Calculations on Eu2 O2 Te1 (P-3m1) with PBEsol+SOC yield a net magnetic moment of 2.50 μB/atom.
Calculations on Ti3In intermetallic (I4/mmm) with WC yield a density of states within about 0.2 eV of the Fermi level of 0.980 states/eV per atom and a mean Fermi velocity of 2.397 10⁵ m/s.
Calculations on Mn2CoPt2Ni intermetallic (P4mm) with DFT (PBEsol) (remark: not the ground state) yield a bulk modulus of 195 GPa.
With DFT (r2SCAN), we obtain for C1 N4 Si2 (Aea2) ((010)-plane biaxial strain: -4.5%) a mean electron effective mass of 0.78 m_e.
Calculations on Cu4 Hg1 Se6 Sn2 Te2 Zn1 (Cm) (uniaxial strain ε = -3% along [010]) with DFT (PBEsol) yield a volume of 24.5 Å³/atom.
Calculations on zinc aluminate spinel (Fd-3m) (under uniaxial strain of +1% in the [110] direction, other dimensions fixed) with DFT (r2SCAN) (remark: doubtful) yield a hole mass (harmonic mean over directions) of 0.994 m_e.
With DFT (r2SCAN), we obtain for S7 Se1 Sn2 V2 (P3m1) a net magnetic moment of 0.17 μB/atom.
With DFT (PBEsol), we obtain for MoAg (Pmma) a lowest optical phonon at the zone centre (negative if imaginary) of -107.0 cm⁻¹.
Calculations on Cs2CuAuCl2Br4 (I4/mmm) with DFT (r2SCAN) yield a formation energy of -1.26 eV/atom.
With DFT (r2SCAN), we obtain for Nb5In11 intermetallic (P4mm) a formation energy of 0.03 eV/atom.
With PET-OMAD-S (machine-learned potential), we obtain for Ga4Y3N7 (R3m) a volume of 14.1 Å³/atom.
Calculations on Pd2Bi intermetallic (Cmc2_1) (in the Pd2Sb lattice) with DFT (r2SCAN) yield a density of states within about 0.4 eV of the Fermi level of 0.302 states/eV per atom, a shear modulus (Hill average) of 36.50 GPa, a Young's modulus (Hill average) of 102.3 GPa, a Poisson's ratio (Hill average) of 0.401, a longitudinal speed of sound in a polycrystal of 4.085 km/s and a transverse speed of sound in a polycrystal of 1.658 km/s.
Calculations on Au5In intermetallic (P-62m) with SevenNet-l3i5 (machine-learned potential) yield a lowest optical phonon at the zone centre (negative if imaginary) of 24.32 cm⁻¹.
Calculations on titanium monosilicide (Cmmm) (uniaxial strain ε = +0.5% along [001]) with MACE-MPA-0 (machine-learned potential) yield a lowest optical phonon at the zone centre (negative if imaginary) of 147.6 cm⁻¹.
Calculations on the copper hafnium zirconium arsenide Cu6Hf2ZrAs6 (P-31m) with DFT (r2SCAN) yield a lattice constant a of 6.810 Å, a lattice constant c of 6.344 Å, a density of 8.337 g/cm³ and a mean distance to the nearest neighbour of 2.465 Å.
With DD-RSH-CAM, we obtain for KBa2BiO5 (Immm) (-1.5% biaxial strain in the (010) plane, other dimensions held) a calculated smallest direct gap of 4.738 eV.
Calculations on the cobalt silicide Co3Si (Cmcm) with DFT (r2SCAN) yield a formation energy of -0.25 eV/atom.
With DFT (LDA), we obtain for Hf3 Se7 Te3 Ti2 (P3m1) a density of states within about 0.4 eV of the Fermi level of 0.358 states/eV per atom.
Calculations on AuS2Cl (C2221) with TASK yield a calculated band gap of 1.46 eV.
Calculations on Li8In (I4/mmm) with AM05 (remark: without LO-TO splitting) yield a highest zone-center phonon frequency of 348 cm-1.
Calculations on Sc4RhPt2Pd intermetallic (R-3m) with mBEEF yield a density of states within about 0.2 eV of the Fermi level of 0.526 states/eV per atom.
With HISS, we obtain for As1 Lu1 Sb1 Y1 (R3m) (in the LaYAsSb lattice) a calculated band gap of 0.00 eV.
With PET-OMAD-S (machine-learned potential), we obtain for ZrNbW intermetallic (Imma) a formation energy of -0.03 eV/atom.
With SevenNet-0 (machine-learned potential), we obtain for the tungsten aluminum carbide W5Al2C3 (R-3m) a volume of 12.8 Å³/atom.
With hybrid DFT (HSE06), we obtain for the calcium bismuth niobium oxide Ca2BiNbO6 (C2/m) a calculated smallest direct gap of 3.134 eV and a hole mass (harmonic mean over directions) of 0.516 m_e.
Experimentally, SnO2 (P42/mnm) has a volume of 11.92 Å³/atom (diffraction). With rigid-ion Morse (force field), we obtain for rutile tin(IV) oxide (P4_2/mnm) a volume of 12.0 Å³/atom.
With PBEsol+D3(BJ), we obtain for MgHgSe2 (Pm) (remark: doubtful: it includes the strain energy of another functional's geometry) an energy relative to the Cm order of 2.407 meV/atom.
With vdW-DF, we obtain for Nb5WMo4 intermetallic (P4/mmm) a density of states within about 0.2 eV of the Fermi level of 0.690 states/eV per atom.
With DFT (LDA), we obtain for the zirconium platinum silicide ZrPtSi (Pnma) (remark: doubtful: it includes the strain energy of another functional's geometry) a formation energy of -1.26 eV/atom.
Calculations on the rubidium manganese phosphide RbMnP (P4/nmm) with DFT (LDA) yield a net magnetic moment of 0.00 μB/atom.
Calculations on the lithium scandium lead oxide LiScPb2O6 (R3) with hybrid DFT (HSE06) yield a calculated band gap of 2.35 eV.
Calculations on molybdenum(VI) sulfide (Pnma) with DFT (LDA) yield a calculated smallest direct gap of 0.862 eV.